First-principles data

Calculations on Au2AgZn (R-3m) with SevenNet-l3i5 (machine-learned potential) yield a volume of 17 Å³/atom.

Calculations on Ni6SnSe2 (I4mm) with SevenNet-0 (machine-learned potential) yield a volume of 14 Å³/atom.

Calculations on aluminum nitride (AlN) (F-43m) with optB86b-vdW yield a volume of 11 Å³/atom. Measurements on AlN (P63mc) find a volume of 10.43 Å³/atom (diffraction).

With DFT (PBEsol), we obtain for Sc2Ti2CBi2 (I4/mmm) a volume of 19 Å³/atom.

With MACE-MPA-0 (machine-learned potential), we obtain for In3SbS6 (P21/m) a volume of 25 Å³/atom.

With SevenNet-l3i5 (machine-learned potential), we obtain for Nb2CoAl3 (P63/mmc) a volume of 15 Å³/atom.

Calculations on CaZn2GaAl (Imm2) with DFT (PBEsol) yield a volume of 18 Å³/atom.

Calculations on Sr2Li2CuAgO4 (C2) with SevenNet-0 (machine-learned potential) yield a volume of 15 Å³/atom.

With PET-MAD-S 1.6 (machine-learned potential), we obtain for Ag3Cd2HgP3S12 (C2) a volume of 25 Å³/atom.

With r2SCAN+rVV10, we obtain for AuCoO2 (R-3m) a volume of 11 Å³/atom.

Calculations on silver(II) hexafluoroantimonate (AgSb2F12) (P-1) with r2SCAN+D3(BJ) yield a volume of 14 Å³/atom. Experimentally, it has a volume of 14.65 Å³/atom (diffraction).

Calculations on CrN (P63/mmc) with PET-OMat-S (machine-learned potential) yield a volume of 8 Å³/atom. As measured, CrN (Fm-3m) has a volume of 8.92 Å³/atom (diffraction).

With PET-OMat-S (machine-learned potential), we obtain for Hf3ZrCo4Zn2 (C2) a volume of 16 Å³/atom.

Calculations on Rb2MgClBr3 (Immm) with HSE06 hybrid DFT yield a volume of 33 Å³/atom.

Calculations on Ba3Hf3As5P (Cm) with DFT (PBEsol) yield a volume of 25 Å³/atom.

With r2SCAN meta-GGA, we obtain for Co6GaAl5 (Cmmm) a volume of 11 Å³/atom.